We ran PBEsol on the (010) surface of TaIrSi [Pnma] (7.6 Å film) and found that its electronic density of states near the Fermi level (within about 0.2 eV) is 0.671 states/eV per atom.
We ran r²SCAN on the (010) facet of CoCuAl$_{2}$ intermetallic [Cmmm] (5.6 Å thick film) and found that its electronic density of states near the Fermi level (within about 0.2 eV) is 0.736 states/eV per atom.
When ordered TiSi$_{0.75}$Ge$_{0.25}$ [Pmmm] is calculated with SCAN, the electronic density of states near the Fermi level (within about 0.4 eV) is 0.549 states/eV per atom.
When 6R-TaS2 [R3m] is calculated with PBE+D3(BJ), the unit-cell parameter a is 3.316 Å, the unit-cell parameter c is 34.89 Å, the theoretical density is 7.348 g/cm^3, the mean NN distance is 2.465 Å and the mean layer spacing is 5.815 Å. Experimentally, it has a = 3.335, c = 35.85 Å (6R). Experimentally, TaS2 (hexagonal) has a density of 6.86 g/cm³ (298 K).
We ran PBEsol on the (110) facet of cobalt nickel silicide (CoNi$_{2}$Si$_{6}$) [Immm] (6.2 Å thick film) and found that its E$_{vac}$ − E$_{F}$ is 4.94 eV.
We ran PBE on a gallium substitutional on silicon in α-cristobalite silica [P4$_{1}$2$_{1}$2] (1-in-8 replacement) and found that its net magnetic moment of the simulation cell (spin only) is 1 Bohr magnetons and its maximum local spin moment is 0.086 Bohr magnetons.
We ran RPBE on a (111) film of Rh (about 11 Å thick, with Ni for the outermost Rh) and found that its E$_{vac}$ − E$_{F}$ is 4.68 eV.
We ran PBE on a (11-20)-oriented Cd$_{2}$ZnS$_{2}$Se surface [P3m1] (4.1 Å thick film) and found that its surface formation energy is 0.26 J m-2.
We ran LDA on the (11-20) facet of MgAl$_{2}$ intermetallic [P-3m1] (5.9 Å thick film) (remark: doubtful) and found that its electronic density of states near the Fermi level (within about 0.2 eV) is 0.497 states/eV per atom.
When a substitutional sulfur impurity in selenium [P3$_{1}$21] (1-in-27 replacement) is calculated with PBE+D3(BJ), the unit-cell parameter a is 4.145 Å, the unit-cell parameter c is 5.093 Å, the average distance from the impurity site to the 2 nearest atoms is 2.273 Å and the relative variation of the volume per atom is -0.201 %.
We ran PBE on an aluminum substitutional on iron in iron cobalt silicide (FeCoSi$_{4}$) [R-3m] (1-in-4 replacement) (remark: doubtful) and found that its ΔE$_{sub}$ is 1.49 eV.
When a tin substitutional on indium (next to 4 As) in In$_{2}$GaAs$_{2}$Sb [P3m1] (12.5% Sn-doped) is calculated with PBE, the electronic density of states near the Fermi level (within about 0.4 eV) is 0.137 states/eV per atom.
When the (10-10) facet of LaY intermetallic [R-3m] (6.4 Å thick film) is calculated with PBE, the E$_{vac}$ − E$_{F}$ is 3.00 eV.
When the (110) surface of 3C-SiC [F-43m] (7.7 Å film, hydrogen-capped) is calculated with PBEsol+D3 (remark: doubtful: it includes the strain energy of another functional's geometry), the E$_{surf}$ with the bulk solid and H$_{2}$ molecules as reference states is 0.034 J m-2.
When the (100) surface of Ti2Mo2CN3 [Imm2] (4.3 Å film) is calculated with MACE-MPA-0 (machine-learned potential), the surface formation energy is 2.28 J m-2.
We ran PBEsol on a (10-10)-oriented hcp yttrium surface [P6$_{3}$/mmc] (9.3 Å thick film) and found that its electronic density of states near the Fermi level (within about 0.2 eV) is 1.973 states/eV per atom.
We ran PBE+D3(BJ) on a 2D form of RuFeCTe [Pmn2$_{1}$] (2 layers thick) and found that its net magnetization is 0.36 Bohr magnetons per atom.
When the (0001) surface of beta-Ge3N4 [P63/m] (6.2 Å film) is calculated with PET-OMat-S+D3(BJ) (machine-learned potential), the surface formation energy is 2.18 J m-2.
We ran r²SCAN on neutral antisite silicon on the germanium sublattice (site 2 of 2) in GeSi$_{6}$ [Cm] (42-site supercell) and found that its mean outward displacement of first-shell atoms from the defect site is -0.034 Å and its largest displacement of a host atom is 0.036 Å.
When Zr substituting for Ti (site 2 of 3) in TaTi3Si4 [Pmmm] (16.7% Zr) is calculated with WC+SOC, the electronic density of states near the Fermi level (within about 0.4 eV) is 0.582 states/eV per atom.
When Au$_{6}$Ag intermetallic [C2/m] is calculated with EAM (force field), the B$_{0}$ is 159 GPa.
We ran HSE03 on WMoO6 [P21] and found that its calculated band gap is 2.16 eV.
When NbSe2 [P63/mmc] is calculated with PBE+D3(BJ), the mean atomic volume is 20.5 Å^3/atom. When it is measured, the volume is 21.44 Å³/atom (diffraction).
We ran PBEsol on the (111) surface of Li2O [Fm-3m] (8.0 Å film) and found that its IP is 3.98 eV.
We ran PBE on the (100) facet of NiFe intermetallic [P4/nmm] (5.0 Å thick film) and found that its E$_{vac}$ − E$_{F}$ is 4.32 eV.
We ran PBE on the (100) facet of strontium zirconium tin oxide (Sr$_{2}$ZrSnO$_{6}$) [P4/mbm] (8.7 Å thick film) and found that its surface formation energy is 1.03 J m-2.
When a (110)-oriented HP3-silicon disulfide surface (6.0 Å thick film) is calculated with PBE, the surface formation energy is 0.56 J m-2.
We ran PBE on a neutral tungsten vacancy defect in iridium tungsten oxide (IrWO$_{5}$) [Amm2] (28-site supercell) and found that its mean outward displacement of first-shell atoms from the defect site is 0.176 Å and its largest displacement of a host atom is 0.616 Å.
We ran PBEsol on the (010) surface of PtPdSi2 [Pmc21] (6.1 Å film) and found that its E$_{vac}$ − E$_{F}$ is 4.99 eV.
We ran PBE+D3(BJ) on hafnium zirconium sulfide (Hf$_{2}$ZrS$_{6}$) [C2/m] and found that its calculated band gap is 0.76 eV.
We ran MACE-MPA-0 (machine-learned potential) on the (010) facet of ruthenium manganese oxide (RuMnO$_{4}$) [Cmmm] (9.6 Å thick film) and found that its surface formation energy is 0.33 J m-2.
We ran PBE on a (311)-oriented δ′-LiAl$_{3}$ surface [Pm-3m] (12.1 Å thick film) and found that its electronic density of states near the Fermi level (within about 0.2 eV) is 0.364 states/eV per atom.